Calculated properties

NbSn2 (I4/mmm) was studied in HSEsol, where its calculated VBM–CBM gap equals 0.00 eV. In the lab, NbSn2 (Fddd) shows a band gap of 0 eV (a metal, no gap).
Within HSE06, the (11-20) facet of BaRh₂Zn (No. 166) (11.1 Å film) is found to have a N(E) within ~0.2 eV of E_F of 0.334 states/eV per atom.
Within optB86b-vdW, a (11-20)-oriented film of CdInPSe (about 8 Å thick (on the ordered crystal's own axes), with Sb for the outermost P) is found to have an IP of 5.18 eV.
The (0 0 1) facet of ErTiSi (No. 129) (7.5 Å film) was studied in r²SCAN (remark: doubtful: the cell isn't fully relaxed), where its N(E) within ~0.2 eV of E_F equals 2.011 states/eV per atom, its spin polarization near the Fermi level equals -87.14 % and its largest atomic spin magnetic moment equals 2.611 μB.
Within r²SCAN, a Pb substitutional on Sb (PbSb) (site 2 of 2) in Ba₃Sb₂O (No. 55) (1 in 16) is found to have a calculated largest energy gap near the Fermi level of 0.287 eV and a calculated gap between the highest occupied and lowest unoccupied levels of 0.000 eV.
Within PET-OMat-S (machine-learned potential), the (10-10) facet of U₂Co₃Si (No. 194) (8.7 Å film) is found to have a surface energy per unit area of 1.95 J/m².
Within rVV10, 6R-TaS₂ is found to have a N(E) within ~0.4 eV of E_F of 0.539 states/eV per atom.
Within HSE06, W6Si3CN2 (P2) is found to have an enthalpy of formation of 0.08 eV atom⁻¹.
La₂Pd₃ZnSn₄ (No. 21) was studied in HSE06, where its N(E) within ~0.4 eV of E_F equals 0.351 states/eV per atom.
Ba₃CaMg (No. 63) was studied in HSE06 (remark: doubtful: it includes the strain energy of another functional's geometry), where its enthalpy of formation equals 0.03 eV atom⁻¹.
Sc2Bi3SbTe9 (Cm) was studied in mBEEF (remark: doubtful: it includes the strain energy of another functional's geometry), where its enthalpy of formation equals -0.56 eV atom⁻¹.
A Ni substitutional on Zn (NiZn) in chalcopyrite ZnGeAs₂ (6.25% Ni) was studied in PBEsol (remark: doubtful: the moment doesn't fit the electron count, so bands are partly filled on this k-mesh), where its calculated gap between the highest occupied and lowest unoccupied levels equals 0.000 eV.
Within HSE06, the (0 1 0) facet of Y₃C (No. 71) (5.0 Å film) (remark: doubtful) is found to have a N(E) within ~0.2 eV of E_F of 0.455 states/eV per atom.
The (11-20) surface of ZnSe (R3m) (4.0 Å film) was studied in HSEsol, where its electron affinity χ equals 3.03 eV. Experiment gives ZnSe (cubic, F-43m) an electron affinity of 4.09 eV.
In₅SbP₂S₃ (No. 25) was studied in PBEsol, where its V/N equals 27.9 Å3/atom.
Within r2SCAN+D3(BJ), a P substitutional on Te (PTe) (site 3 of 3) in ordered PtSe₁.₄Te₀.₆ (No. 1) (1 in 6) is found to have a lattice constant a of 3.815 Å, a b of 6.385 Å, a c lattice constant of 14.17 Å, a ⟨d⟩ from the doped site to its 3 NNs of 2.393 Å and a relative change in mean atomic volume of -1.800 %.